First-principles data

## hexagonal WO3 (P6/mmm)
GW (G0W0@r2SCAN) results
calculated least direct gap: 2.38 eV
quasiparticle weight at valence top: 0.70
quasiparticle weight at conduction bottom: 0.78
calculated band gap with spin-orbit coupling: 1.51 eV
calculated least direct gap with spin-orbit coupling: 2.36 eV
lab value: WO3 (P21/c): smallest direct gap = 3.5 eV (direct optical gap, photoelectrochemical); WO3 (P6/mmm): band gap = 2.81 eV (nanostructure, UV-vis diffuse reflectance)

## orthorhombic ordered Ba$_{0.375}$Sr$_{0.25}$Ca$_{0.375}$ (Immm, no. 71)
r²SCAN results
hydrostatic bulk modulus: 11.8 GPa

## tetragonal Cs$_{4}$SiS$_{4}$ (P4$_{2}$/nmc, no. 137)
r2SCAN+rVV10 shifted to the HSE06 gap results
refractive index at long wavelengths: 1.90
electronic permittivity: 3.61
refractive index at 589 nm: 1.95
birefringence at long wavelengths: 0.005
birefringence at 589 nm: 0.004
Abbe number: 23

## cubic Fe$_{2}$In$_{2}$O$_{7}$ (Fd-3m, no. 227)
HSE06 results
sizes of the largest moments within atomic spheres (Fe): 3.61 μB

## orthorhombic CrAu$_{8}$In$_{2}$ (Immm, no. 71)
r²SCAN results
magnetic moment: 0.00 μB per atom

## monoclinic Tl$_{3}$Ba$_{2}$NpS$_{6}$ (C2/m, no. 12)
r2SCAN+rVV10 shifted to the HSE06 gap results
refractive index at 589 nm (at 31° from a): 2.77
refractive index at 589 nm (at 15° from b): 2.92
refractive index at 589 nm (at 48° from c): 3.17

## Sr2MgAu3In4 (P-4m2)
r²SCAN results
states at Fermi level with spin-orbit coupling: 0.49 per eV per atom

## L12 Mg$_{3}$In
r²SCAN results
formation energy: -0.11 eV per atom

## monoclinic NiPt$_{2}$Cu$_{2}$ (C2/m, no. 12)
r²SCAN results
magnetisation: 0.21 T
spin polarisation at Fermi level: -39 %

## rhombohedral BaSr$_{3}$In$_{3}$ (R-3m, no. 166)
r²SCAN results
states at the Fermi level: 0.78 per eV per atom

## C₆H₁₀BaNiO₁₁ (#9)
r2SCAN+U+rVV10 results
gap slope with pressure: 9.7 meV/GPa
calculated gap slope with log volume: -0.24 eV
calculated least direct gap slope with log volume: 0.13 eV
log moment slope with log volume: -0.02
hydrostatic bulk modulus: 24.7 GPa

## AgSeBr4 (C2/c)
r2SCAN+rVV10 results
states at the Fermi level: 0.28 per eV per atom

## monoclinic SrCaZn$_{2}$As$_{3}$ (C2/m, no. 12)
r²SCAN results
electron density of states mass: 0.63 m_e
effective density of conduction states at 300 K: 1.2e+19 per cm³
distance to the next conduction band: 0.11 eV
hole mass: 0.43 m_e
hole density of states mass: 1.1 m_e
effective density of valence states at 300 K: 2.8e+19 per cm³

## monoclinic MgPtAu (Cm, no. 8)
r²SCAN results
reflectance (450 nm): 53 %
reflectance (550 nm): 56 %
reflectance (633 nm): 60 %
reflectance (650 nm): 60 %

## tetragonal CoIrPt$_{6}$ (I4/mmm, no. 139)
r²SCAN results
log moment slope with log volume: 0.65
hydrostatic bulk modulus: 270 GPa

## orthorhombic CoNi$_{5}$ (Cmmm, no. 65)
r²SCAN results
shear modulus: 103 GPa
Young's modulus: 267 GPa
Poisson ratio: 0.30
density: 9.24 g/cm³
hydrostatic bulk modulus: 218 GPa
universal anisotropy index: 1.3